First-principles data

- AlB2-type ScB2 (P6/mmm): DFT-HSE06 unit-cell parameter a 3.136 Å, c-axis lattice parameter 3.513 Å [experiment: a = 3.142, c = 3.508 Å (single crystal, 213 K, single-crystal X-ray diffraction)]
- tetragonal CdSiP2 (I-42d, no. 122): r2SCAN+D4 elastic tensor component C33 111 GPa, elastic tensor component C44 58.2 GPa, elastic tensor component C66 54.6 GPa
- CsCl-type TiFe: OFR2 E_f -0.42 eV per atom [experiment: formation enthalpy = -45 kJ/mol (at 298 K, by solution calorimetry)]
- orthorhombic HgCdSBr (Cmmm, no. 65): r2SCAN+rVV10 unit-cell parameter a 9.548 Å, length of lattice vector b 16.427 Å, c-axis lattice parameter 5.466 Å
- α-As2Te3: HSEsol unit-cell parameter a 14.403 Å, length of lattice vector b 3.979 Å, c-axis lattice parameter 9.848 Å, angle between the a and c axes 94.78 ° [experiment: a = 14.337, b = 4.015, c = 9.887 Å (powder diffraction, on the paper's own axes)]
- antiperovskite Fe4N: PBE+D3 magnetic moment per atom 1.95 μB per atom [experiment: saturation moment per atom = 1.8 μB (approximate, magnetometer)]
- matlockite-type BaClF (P4/nmm): BEEF-vdW longitudinal sound velocity 3.73 km s⁻¹, shear wave velocity 2.02 km s⁻¹, θ_D 230 K
- dolomite CaMg(CO3)2 (R-3): DFT-PBEsol ε_inf 2.82
- cubic SrF2 (Fm-3m): LAK E_f -4.33 eV per atom [experiment: formation enthalpy = -1215 kJ/mol (298 K)]
- orthorhombic SrGa2S4 (Fddd, no. 70): BLYP low-frequency dielectric constant 10.4 [experiment: static permittivity = 14 (orthorhombic)]
- hexagonal Ti2InC (P6_3/mmc, no. 194): r2SCAN+D3 (remark: the same as without the splitting, since it is a metal in r²SCAN+D3) highest phonon frequency as q → 0 including the nonanalytic term 644 1/cm
- antifluorite Li2O: revPBE bulk modulus B 73 GPa [experiment: bulk modulus = 90 GPa (anti-fluorite)]
- tetragonal Cs2Hg6S7 (P4_2nm, no. 102): vdW-DF2 E_f -0.35 eV per atom
- scheelite-type SrMoO4 (I41/a): RPBE highest phonon frequency as q → 0 including the nonanalytic term 871 1/cm
- CsCl-type ScAu: RPBE unit-cell parameter a 3.439 Å [experiment: a = 3.37 Å (diffraction)]
- helvite (Be3Mn4Si3O12S): MS2 atomic volume 12.2 Å³/atom [experiment: volume = 12.14 Å³/atom (diffraction)]